Calculated properties

Fe2Ge2La (I4/mmm, tetragonal) by r²SCAN → calculated band gap 0.00 eV [measured: band gap = 0 eV (a metal, no gap)]